Simulation summary

Within PBE, the (11-20) surface of Ga2CO (space group P3m1) (8.3 Å film) is found to have a work function of 5.03 eV.
A sheet of graphite (C) (space group P63/mmc) (1 layer) was studied in revTPSS (remark: doubtful), where its work function equals 4.15 eV. As measured, C (graphene, P63/mmc) has a work function of 4.5 eV (monolayer, UPS).
Within PBE+D3, a sheet of rhombohedral BiSbSTe₂ (space group No. 160) (3 layers thick) (remark: doubtful) is found to have a work function of 5.84 eV.
Within r2SCAN, the orthorhombic GeSi₂C₂Sn(100) surface (space group No. 44) (4.7-Å-thick slab) is found to have a work function of 4.68 eV.
Within r2SCAN, the orthorhombic Pd₂Ag₃LiH₄(010) surface (space group No. 38) (4.6-Å-thick slab) is found to have a work function of 4.51 eV.
the tetragonal InNiAg(100) surface (space group No. 107) (6.3-Å-thick slab) was studied in LDA, where its work function equals 4.35 eV.
Within PBE, the trigonal dititanium carbide(112̄0) surface (space group No. 166) (6.2-Å-thick slab) is found to have a work function of 3.11 eV.
A sheet of VWS₄ was studied in PBEsol, where its work function equals 5.91 eV.
Within PBE, the (110) surface of HfTiN2 (space group P4/mmm) (6.6 Å film) is found to have a work function of 2.45 eV.
Within PBEsol, the orthorhombic nickel germanide(100) surface (8.0-Å-thick slab) is found to have a work function of 4.71 eV.
A (111) film of PdNi₃ (t ≈ 8 Å, outermost Ni atoms replaced with Cu) was studied in PBE, where its work function equals 4.88 eV.
Within PBEsol, the WC-type tungsten mononitride(112̄0) surface (8.5-Å-thick slab) is found to have a work function of 4.55 eV. In the lab, WN (phase not stated) shows a work function of 5 eV.
the palladium(001) surface (17.7-Å-thick slab) was studied in PBE, where its work function equals 5.09 eV. Experimentally, Pd (Fm-3m) has a work function of 5.1 eV.
A sheet of tolbachite (copper(II) chloride) (1 layer thick) was studied in LDA, where its work function equals 6.79 eV.
the rhombohedral RuCo(112̄0) surface (space group No. 166) (7.7-Å-thick slab) was studied in PBEsol, where its work function equals 4.53 eV.
A sheet of monoclinic ReMoS₃Se (space group No. 6) (3 layers thick) was studied in r2SCAN+D3(BJ) (remark: doubtful), where its work function equals 4.28 eV.
the monoclinic PdCo₆(100) surface (space group No. 12) (12.6-Å-thick slab) was studied in PBE, where its work function equals 4.65 eV.
the rock-salt manganese(II) oxide(001) surface (13.0-Å-thick slab) was studied in PBEsol (remark: not the ground state), where its work function equals 3.09 eV.
Within PBE, a (100) film of tin antimonide (t ≈ 15 Å, outermost Sn atoms replaced with Si) is found to have a work function of 4.52 eV.
Within PBEsol, a (10-10) film of zinc oxide (t ≈ 8 Å, outermost O atoms replaced with Se) is found to have a work function of 4.14 eV.
Within PBE, the orthorhombic Hf₃O₈(010) surface (space group No. 65) (16.8-Å-thick slab) is found to have a work function of 6.78 eV.
Within PBE+D3(BJ), a sheet of monoclinic ZrHfSe₂Te₂ (space group No. 10) (1 layer thick) (remark: doubtful) is found to have a work function of 4.87 eV.
Within rev-vdW-DF2, the tetragonal RuCoGeSi(110) surface (space group No. 99) (8.8-Å-thick slab) is found to have a work function of 4.94 eV.
the orthorhombic Zr₃CN₂(001) surface (space group No. 71) (4.9-Å-thick slab) was studied in PBE, where its work function equals 2.68 eV.
The (001) surface of FeGa3 (space group P42/mnm) (6.6 Å film) was studied in r2SCAN (remark: doubtful), where its work function equals 4.43 eV.
A sheet of titanium diselenide was studied in r2SCAN, where its work function equals 5.43 eV.
A (111) film of Rb₂SbCl₆ (thickness ≈ 12 Å) was studied in PBEsol, where its work function equals 5.25 eV.
Within PBEsol, a (10-11) film of trinickel disulfide (t ≈ 8 Å, outermost Ni atoms replaced with Cr) is found to have a work function of 3.68 eV.
Within PBEsol, the tetragonal RuNi(110) surface (space group No. 123) (5.4-Å-thick slab) is found to have a work function of 4.94 eV.
The (010) surface of ZrVSe4 (space group Pc) (12.6 Å film) was studied in r2SCAN, where its work function equals 5.54 eV.
Within PBEsol, the half-Heusler zirconium nickel tin(110) surface (space group No. 216) (8.6-Å-thick slab) is found to have a work function of 4.01 eV.
the monoclinic Pt₂GeSi(010) surface (space group No. 11) (3.7-Å-thick slab) was studied in PBE, where its work function equals 4.90 eV.